First-principles data

## strontium lanthanum telluride (SrLa4Te5) [I4/mmm, #139]
MACE-MPA-0 (machine-learned potential) results
remark: without LO-TO splitting
highest phonon wavenumber at q = 0 (without LO–TO splitting): 142 cm-1

## GaAlNSb [Cc], (010) surface, 7.5 Å film
LDA (VWN) results
remark: doubtful: it includes the strain energy of another functional's geometry
E_surf: 0.8 J m-2

## (pentafluorophenyl)silver(I) [Cmcm, #63]
HSE06+D3 results
b lattice parameter: 11.36 Å
cell length c: 5.668 Å
experiment: a = 9.87, b = 11.4, c = 5.612 Å (173 K, diffraction, on the paper's own axes)

## PdNi3In6 [P3m1], (11-20) surface, 6.6 Å film
PBEsol results
workfunction: 4.4 eV

## palladium aluminum silicide (PdAl4Si) [I41/amd, #141], (110)-oriented surface, 6.3 Å film
r2SCAN+SOC results
electronic DOS in a window of about ±0.2 eV centered on the Fermi energy: 0.329 states/eV per atom

## yttrium manganese aluminum oxide (YMn3Al4O12) [Im-3, #204], lead-on-manganese substitution, 1 in 6
PBEsol results
remark: not the ground state; doubtful
M_tot per cell: 19 Bohr magnetons

## zirconium ruthenium iodide (ZrRuI6) [P31m, #157], yttrium-on-zirconium substitution, 1 in 6
r2SCAN+rVV10 results
M_tot per cell: 1 Bohr magnetons
maximum site-projected spin moment: 0.230 Bohr magnetons

## (110)-oriented intermetallic ZrAu2Al surface [Fm-3m, #225], 9.3 Å film
r²SCAN results
average nearest-neighbor distance ⟨dNN⟩: 2.808 Å
slab thickness d between the centres of the outermost atoms: 7.243 Å
minimum nearest-neighbour distance: 2.777 Å